EAM (force field) predicts that rhombohedral Pt₂Ni₃Fe₅ in R3̄m has a mean atomic volume of 11.6 Å^3/atom.
CHGNet 0.3.0 (machine-learned potential) gives monoclinic Ru₃CoSi₄ in Pm (uniaxial strain ∥ [100]: +0.75%) a mean atomic volume of 13.1 Å^3/atom.
DFT-r2SCAN gives trigonal ordered Ga₀.₅Al₀.₅Sb in P3m1 a mean atomic volume of 29.2 Å^3/atom.
DFT-r2SCAN predicts that B2 AgMg has a mean atomic volume of 18.0 Å^3/atom. In experiments on AgMg (Pm-3m), the volume is 17.64 Å³/atom (diffraction).
rigid-ion Morse (force field) gives trigonal Zn₂MgO₃ in P3m1 ((0001)-plane biaxial strain: -1.2%) a mean atomic volume of 11.7 Å^3/atom.
LAK predicts that tetragonal SnNbBa₂O₆ in P4/mmm has a mean atomic volume of 14.7 Å^3/atom.
PET-OMat-S (machine-learned potential) predicts that monoclinic ordered InAs₀.₆₂₅Sb₀.₃₇₅ in Pm has a mean atomic volume of 32.2 Å^3/atom.
DFT-PBEsol predicts that trigonal HfSi₃C₄ in P3m1 (at 3 gigapascals) has a mean atomic volume of 11.5 Å^3/atom.
rVV10 gives trigonal Ge₂ScGaTe₅ in P3m1 (at 3 gigapascals) a mean atomic volume of 27.4 Å^3/atom.
DFT (LDA) predicts that cubic PbCsF₃ ((001)-plane biaxial strain: -0.75%) has a mean atomic volume of 21.0 Å^3/atom. Measurements on unstrained PbCsF3 (Pm-3m) find a volume of 21.77 Å³/atom (diffraction).
DFT (LDA) predicts that body-centered cubic Mo has a mean atomic volume of 15.2 Å^3/atom. When Mo (Im-3m) is measured, the volume is 15.57 Å³/atom (diffraction).
DFT (LDA) predicts that rhombohedral ordered Ge₀.₅Sn₀.₅N in R3̄m (at 5 gigapascals) has a mean atomic volume of 12.1 Å^3/atom.
r2SCAN+rVV10 predicts that monoclinic SnZrS₄ in P2/m has a mean atomic volume of 23.2 Å^3/atom.
SevenNet-0 (machine-learned potential) gives Na2IrO3 in C2/m (-1.5% biaxial strain in the (001) plane) a mean atomic volume of 11.6 Å^3/atom.
PET-MAD-S 1.6 (machine-learned potential) predicts that orthorhombic AlZrHf₂ in Pmm2 ((010)-plane biaxial strain: +0.8%) has a mean atomic volume of 21.2 Å^3/atom.
PET-OMAD-S (machine-learned potential) predicts that C54 TiSi₂ in Fddd ((001)-plane biaxial strain: +2.4%) has a mean atomic volume of 14.3 Å^3/atom. When unstrained TiSi2 (Fddd) is measured, the volume is 14.14 Å³/atom (diffraction).